First-principles data

Formula & Space group & Functional & Shear modulus [GPa] & Young's modulus [GPa] & Poisson ratio & Density [g/cm³] & Hydrostatic bulk modulus [GPa] & Universal anisotropy index & lab value \\
\hline
SSe5Sr6 & C2/m, #12 & r2SCAN+rVV10 & 31.7 & 77.8 & 0.23 & 4.41 & 47.8 & 0.66 & - \\
AsCrLaO & P4/nmm, #129 & DFT (r2SCAN) & 36.7 & 95.3 & 0.30 & 6.19 & 78.0 & 0.76 & - \\
GeNi3 & I4/mmm, #139 & DFT (r2SCAN) & 73.4 & 198 & 0.35 & 9.35 & 214 & 0.88 & - \\
NiRh2Zn3Zr3 & P-62m, #189 & DFT (r2SCAN) & 41.2 & 113 & 0.37 & 8.30 & 150 & 1.1 & - \\
BiGa & C2/m, #12 & r2SCAN+rVV10 & 9.9 & 28.0 & 0.41 & 8.78 & 53.2 & 9.6 & - \\
CuO8P2Sn & P2_1/m, #11 & DFT (r2SCAN) & 38.4 & 85.4 & 0.11 & 4.27 & 34.8 & 2.1 & - \\
PdPtTiZn & I-4m2, #119 & DFT (r2SCAN) & 69.4 & 186 & 0.34 & 11.8 & 192 & 1.6 & - \\
Mg3N6NbZr2 & C2/m, #12 & DFT (r2SCAN) & 142 & 345 & 0.21 & 5.39 & 199 & 0.39 & - \\
Al8Ir2W & Immm, #71 & DFT (r2SCAN) & 101 & 252 & 0.24 & 7.85 & 163 & 0.20 & - \\
AsP3Si2Zn2 & C2, #5 & DFT (r2SCAN) & 56.9 & 141 & 0.24 & 3.77 & 89.3 & 0.49 & - \\
Cu2GeTe3 & Cc, #9 & r2SCAN+rVV10 & 26.1 & 68.0 & 0.31 & 6.11 & 58.1 & 0.74 & Cu2GeTe3 (tetragonal): density 6.05 g/cm³ \\
Hf3NTa3 & Fd-3m, #227 & DFT (r2SCAN) & 63.6 & 170 & 0.34 & 14.8 & 173 & 0.14 & - \\
In2Pt8Sb & P4/mmm, #123 & DFT (r2SCAN) & 65.5 & 177 & 0.35 & 17 & 203 & 0.52 & - \\
AlIn3P4 & P-43m, #215 & DFT (r2SCAN) & 37.7 & 96.7 & 0.28 & 4.23 & 73.6 & 0.61 & - \\
InMgTe2 & R-3m, #166 & r2SCAN+rVV10 & 28.3 & 71.3 & 0.26 & 5.85 & 49.8 & 0.34 & - \\
MgO4W & C2/c, #15 & r2SCAN+rVV10 & 48.2 & 116 & 0.21 & 6.46 & 41.7 & 3.0 & MgO4W (P2/c): density 6.89 g/cm³; MgO4W (wolframite, P2/c): bulk modulus 160 GPa (powder, high-pressure x-ray diffraction) \\